Computed values

| Formula | Space group | Case | Functional | Remark | Heat of formation [eV per atom] | lab value |
|---|---|---|---|---|---|---|
| Pb₃SnRu₂O₉ (lead tin ruthenium oxide) | P4/mmm, No. 123 | - | vdW-DF2 | doubtful: it includes the strain energy of another functional's geometry | -1.16 | - |
| YMn₂Sb₂ (yttrium manganese antimonide) | P-3m1, No. 164 | - | DFT-PBE | doubtful: it includes the strain energy of another functional's geometry | -0.29 | - |
| AlVTe₄ (aluminum vanadium telluride) | P-6m2, No. 187 | - | PBE+D3(BJ) | - | -0.16 | - |
| Pb₅TiV₄O₁₅ (lead titanium vanadium oxide) | Cmm2, No. 35 | - | PBE+U | - | -2.24 | - |
| Ba2ZrTiO6 | P4mm | - | DFT-r2SCAN | doubtful | -3.49 | - |
| SnSSe | P3m1, No. 156 | ordered P3m1 structure with 10% unlike-atom pairs | r²SCAN+D3(BJ) | - | -0.50 | - |
| CdZn₃S₄ (cadmium zinc sulfide) | P3m1, No. 156 | - | MACE-MPA-0 (machine-learned potential) | - | -0.75 | - |
| NaBrF₂ | R-3m, No. 166 | - | DFT-PBEsol | - | -1.61 | - |
| LiCuMnO₂ (lithium copper manganese oxide) | Pnma, No. 62 | - | PBE+U | - | -1.30 | - |
| PtNiGe (platinum nickel germanide) | Pm, No. 6 | - | DFT-PBE | - | -0.30 | - |
| Ag₂ZnSnTe₄ (silver zinc tin telluride) | I-42m, No. 121 | - | DFT-PBEsol | - | -0.15 | - |
| Li-Sr compound Li₂Sr | Fd-3m, No. 227 | - | PET-OMat-S (machine-learned potential) | - | 0.01 | - |
| RbTaF3 | Pm-3m | - | DFT-PBE | doubtful: a missing or small moment may come from starting with too little spin, or none | -1.79 | - |
| W-Pt-Ni compound W₂PtNi | C2/m, No. 12 | - | DFT-r2SCAN | doubtful: it includes the strain energy of another functional's geometry | 0.12 | - |
| PbGe₅ (lead germanide) | P3m1, No. 156 | - | DFT-PBE | - | 0.14 | - |
| Ti-Ga compound TiGa₈ | I4/mmm, No. 139 | - | PET-OMAD-S (machine-learned potential) | - | -0.07 | - |
| InGaPSb | R3m, No. 160 | - | TPSS | doubtful: it includes the strain energy of another functional's geometry | -0.17 | - |
| Mn-Fe-Pt-Ni compound MnFe₃Pt₂Ni₂ | Pmmm, No. 47 | - | DFT-PBE | doubtful: it includes the strain energy of another functional's geometry | -0.09 | - |
| FeNiO₂ (iron nickel oxide) | C2/m, No. 12 | - | DFT-PBEsol | - | -0.79 | - |
| SnGe₃Se₄ | Pm, No. 6 | - | DFT-r2SCAN | doubtful: it includes the strain energy of another functional's geometry | -0.24 | - |
| LaFeO₃ (lanthanum orthoferrite) | Pm-3m, No. 221 | - | vdW-DF-C09 | doubtful: it includes the strain energy of another functional's geometry | -2.73 | LaFeO3 (Pnma): formation enthalpy = -1351 kJ/mol (compiled experimental thermochemistry) |
| ZrSn₃S₈ (zirconium tin sulfide) | R-3m, No. 166 | - | PET-OMat-S (machine-learned potential) | - | -0.63 | - |
| WNbCN | Pm | - | DFT-PBE | doubtful: it includes the strain energy of another functional's geometry | -0.34 | - |
| ZrSi₄C₅ | I-4, No. 82 | - | AM05 | doubtful: it includes the strain energy of another functional's geometry | -0.10 | - |